{"formula": "Cr2Cu2S5Sr2Te", "sg": "Pm", "xc": "PET-OMat-S (machine-learned potential)", "bulk modulus B_0 [GPa]": 56}
{"formula": "delta-Al3Pd2", "sg": "P-3m1", "xc": "DFT-HSE06", "formation energy from the elements [eV/atom]": -0.92}
{"formula": "GaInS3", "sg": "P6_1", "case": "-4.5% uniaxial strain along [0001]", "xc": "DFT-HSE06", "unit-cell parameter a [Å]": 6.885, "cell parameter along the c axis [Å]": 17.32, "D_calc [g cm⁻³]": 3.934, "average nearest-neighbour interatomic distance [Å]": 2.315, "shortest Ga nearest-neighbour distance [Å]": 2.256, "maximum distance from Ga to its first-shell neighbors [Å]": 2.295, "experimental value": "unstrained GaInS3 (P61): a = 6.631, c = 17.929 Å (single crystal, 100 K, single-crystal X-ray diffraction)"}
{"formula": "PbSe3Sn2", "sg": "Immm", "case": "+1.5% biaxial strain in the (001) plane", "xc": "DFT-HSE06", "calculated energy gap [eV]": 0.00}